Simulation summary

At the r2SCAN+SOC level, Mg2Sc2Ir4B (I4/mmm) shows an average volume per atom of 15.1 Å3/atom.
At the MACE-MPA-0 (machine-learned potential) level, MnPtNi2N (P4/mmm) shows an average volume per atom of 11.3 Å3/atom.
At the PET-OMAD-S (machine-learned potential) level, tantalum tetratelluride (TaTe4) (P4/mcc) (+0.8% uniaxial strain along [001]) shows an average volume per atom of 29.0 Å3/atom. Experimentally, unstrained TaTe4 (P4cc) has a volume of 28.89 Å³/atom (diffraction).
At the DFT (r2SCAN) level, Cs3KAu2AsP (Pm) (+2% biaxial strain in the (001) plane) shows an average volume per atom of 35.2 Å3/atom.
According to mBEEF, MgIrSb (F-43m) has an average volume per atom of 19.5 Å3/atom.
At the DFT-PBEsol level, Sc2ZrZnN (P4/mmm) shows an average volume per atom of 16.6 Å3/atom.
At the SevenNet-l3i5 (machine-learned potential) level, ScAlN2 (Pmmn) shows an average volume per atom of 10.0 Å3/atom.
According to hybrid DFT (HSE06), Rb2NaGaI4 (P2/m) has an average volume per atom of 43.1 Å3/atom.
According to DFT (LDA), ZrP2O6F2 (P-3m1) has an average volume per atom of 13.0 Å3/atom.
According to SCAN+rVV10, Ti2Al (P63/mmc) has an average volume per atom of 16.3 Å3/atom.
At the PET-MAD-S 1.6+D3(BJ) (machine-learned potential) level, SrBi2O4 (C2/m) shows an average volume per atom of 18.1 Å3/atom.
According to DFT (r2SCAN), Ag5ScF8 (C2/m) has an average volume per atom of 15.5 Å3/atom.
At the DFT (r2SCAN) level, Sb2O2S (Pnnm) shows an average volume per atom of 17.4 Å3/atom.
According to r2SCAN+D3(BJ), AgAu3TeSe (Cm) has an average volume per atom of 25.4 Å3/atom.
According to DFT-PBEsol, NaCaBi (F-43m) has an average volume per atom of 34.2 Å3/atom.
At the MS1 level, Hf3P4 (I-43d) shows an average volume per atom of 16.9 Å3/atom.
According to DFT-PBEsol, wurtzite GaN (P63mc) (-1% biaxial strain in the (10-10) plane) has an average volume per atom of 11.2 Å3/atom. Experiment gives unstrained GaN (P63mc) a volume of 11.52 Å³/atom (diffraction).
At the r2SCANh level, Rb2BeO2 (Ibam) shows an average volume per atom of 16.9 Å3/atom.
According to DFT (LDA), stannic sulfide (SnS2) (Fd-3m) has an average volume per atom of 22.3 Å3/atom.
According to rSCAN, MgMoN2 (P63/mmc) (-3% biaxial strain in the (10-10) plane) has an average volume per atom of 9.2 Å3/atom. As measured, unstrained MgMoN2 (P63/mmc) has a volume of 9.68 Å³/atom (298 K, diffraction).
According to MACE-MPA-0 (machine-learned potential), Hf8CoRhZn2 (I4/mmm) has an average volume per atom of 19.0 Å3/atom.
According to DFT (LDA), RbO2Cl (Cmcm) has an average volume per atom of 18.2 Å3/atom.
At the rev-vdW-DF2 level, SrAl2Po4 (I422) shows an average volume per atom of 36.4 Å3/atom.
According to HISS+SOC, CuAsS (P-3m1) has an average volume per atom of 19.3 Å3/atom. Experimentally, CuAsS (Pnma) has a volume of 19.37 Å³/atom (diffraction).
At the DFT (r2SCAN) level, RbKAgTiOF5 (Imm2) shows an average volume per atom of 16.0 Å3/atom.
At the DFT (r2SCAN) level, IrGe (Pnma) shows an average volume per atom of 15.6 Å3/atom. As measured, it has a volume of 15.37 Å³/atom (diffraction).
According to HISS, TiIrRhSn (I-4m2) has an average volume per atom of 15.3 Å3/atom.
At the rMS-RPBEl level, NiAu2Zn (P4/mmm) shows an average volume per atom of 14.5 Å3/atom.
According to r2SCAN+rVV10, 3R-MoTe2 (R3m) has an average volume per atom of 25.8 Å3/atom. As measured, MoTe2 (P63/mmc) has a volume of 24.96 Å³/atom (diffraction).
According to MACE-MPA-0 (machine-learned potential), Na2HfSeO6 (R-3) has an average volume per atom of 11.4 Å3/atom.
At the vdW-DF-C09 level, K2MgCdP2 (P-4m2) shows an average volume per atom of 24.5 Å3/atom.
At the PET-MAD-S 1.6+D3(BJ) (machine-learned potential) level, InAl3Sb4 (R3m) shows an average volume per atom of 30.3 Å3/atom.